DFT results

AuCuSn2 in Imm2, -1% biaxial strain in the (010) plane by SevenNet-0 (machine-learned potential) -> volume 21.4 Å³/atom
LaNbSe4 in P-4m2, at a pressure of 3 GPa by PET-MAD-S 1.6 (machine-learned potential) -> volume 24.9 Å³/atom
ordered ZrS0.25Se1.75 in Pm by r2SCAN+D3(BJ) -> volume 25.2 Å³/atom
Cs2TiCl6 in Fm-3m by DFT-PBE -> volume 32.8 Å³/atom; vs measured: volume 29.64 Å³/atom (diffraction)
Cr2Ni3Zn in P4/mmm by DFT-PBEsol -> volume 10.9 Å³/atom
CsPbIClBr in Pmmm by MACE-MPA-0 (machine-learned potential) -> volume 44.6 Å³/atom
NiCu in Cmmm by DFT-PBE -> volume 11.4 Å³/atom
27R-SiC in R3m, +1% biaxial strain in the (0001) plane by PET-MAD-S 1.6 (machine-learned potential) -> volume 10.5 Å³/atom; vs measured: unstrained SiC (27-layer polytype, R3m): volume 10.34 Å³/atom (diffraction)
HfZrTiN3 in Imm2, -0.8% biaxial strain parallel to (001) by PET-MAD-S 1.6 (machine-learned potential) -> volume 11.1 Å³/atom
ordered WSe1.5S0.5 in Cm, -1.5% biaxial strain parallel to (100) by optB88-vdW -> volume 20.3 Å³/atom
L10 NiFe in P4/mmm by DFT-PBEsol -> volume 10.8 Å³/atom; vs measured: volume 11.49 Å³/atom (diffraction)
Sc2GeSiO7 in Cm by MACE-MPA-0+D3(BJ) (machine-learned potential) -> volume 12.1 Å³/atom
CsLaCl4 in R-3m, at 6 GPa by SevenNet-0 (machine-learned potential) -> volume 29.0 Å³/atom
W3Mn3Pt2 in P-6m2, -1.5% biaxial strain parallel to (11-20) by DFT-PBEsol -> volume 13.5 Å³/atom
MgSc6HfO12 in C2, -0.5% biaxial strain parallel to (001) by DFT-PBE -> volume 14.1 Å³/atom
Zr6CB5 in C2/m by DFT-PBEsol -> volume 14.1 Å³/atom